Formula  Symmetry  Case  Functional  Remark  Computed Eg [eV]  experiment
Li₂TiN₂  P3̄m1  +2.4% uniaxial strain along [1-100]  DD-RSH-CAM  -  2.18  -
NiCu₂  P3̄m1  +1.5% uniaxial strain along [11-20]  DFT (PBEsol)  -  0.00  -
Rh₂ZnB₂  I4/mmm  -  HSE06 hybrid DFT  -  0.00  -
Sc₂InAlN₄  P2/m  -  HSE06 hybrid DFT  -  2.58  -
Sn₃Si₂Ge₄C₃  Cm  -  SG4  -  0.00  -
Pb₂SeTe  Pmm2  +0.8% uniaxial strain along [010]  HISS  -  0.90  unstrained PbSe0.5Te0.5 (alloy, Fm-3m): band gap 0.3 eV (300 K, optical gap)
MgZnSe2  R3m  -2.4% biaxial strain in the (0001) plane  GW (G0W0 from PBE)  -  2.96  -
HfTiTa₄  F4̄3m  -  r2SCAN+rVV10+SOC  -  0.00  -
ScV₃O₆  R3  -  HSE06 hybrid DFT  doubtful  1.75  -
LaBiInS₄Cl  Cm  -  DD-RSH-CAM+SOC  -  2.30  -
Bi2PbSnO6  R-3  -  BLYP  -  1.57  -
Nb₆NiPt  Pm3̄  -  MS1  -  0.00  -
Zr₆Sn₂O  Fm3̄m  -  r2SCAN meta-GGA  -  0.00  -
V2MoCr  F-43m  +3% biaxial strain in the (001) plane  HSE12s  -  0.00  -
CdPb₂Zn₂Se₅  R3m  on the lattice of CdHg2Zn2Se5  HISS+SOC  -  1.31  -
GeSb₂Se₄  R3̄m  -2.25% uniaxial strain along [0001], other dimensions held  HSE06 hybrid DFT  -  0.24  -
InAl₂N₃  P3m1  +2% uniaxial strain along [0001]  r2SCAN-L  -  1.12  -
Pb₃HfTi₂O₉  P4mm  -  DFT-LDA  -  1.67  -
Hf₂GeAs₃  P4̄m2  -  vdW-DF3-opt1  -  0.00  -
RhCu  P4/mmm  -  HSE06 hybrid DFT  -  0.00  -
Sc₂FeRuIn₂  Amm2  +1.2% uniaxial strain along [100]  SOGGA  -  0.00  -
AsGaO₂S  P4mm  -  rVV10  -  0.80  -
Tl₂SBr₃Cl₃  Fmm2  -  LC-ωPBE  -  6.78  -
SrCr₂Sb₂  P3̄m1  -  HSE06 hybrid DFT  -  0.00  -
TaRuSb  F-43m  +3.6% uniaxial strain along [001], other dimensions held  TASK  -  1.02  -
GaGeSbSe₄  R3m  -  HSE06 hybrid DFT  -  0.00  -
LiS  P-6m2  -  r2SCAN meta-GGA  -  0.33  -
In₃BAs₃Sb  Pmm2  -  HSE06 hybrid DFT  -  0.00  -
CuHg2ScSe4  I-4  -  DFT (PBEsol)  -  0.60  -
ErOF  P4/nmm  -  PBEsol+SOC  doubtful: the gap is so narrow that the bands may be crossed or inverted  0.13  -
SrPtO₃  Cmcm  -  evGW@r2SCAN  -  3.29  -
WC-type MoC  -  +3% biaxial strain in the (10-10) plane  PBEsol+DMFT  -  0.00  unstrained MoC (phase not stated): band gap 0 eV (a metal, no gap)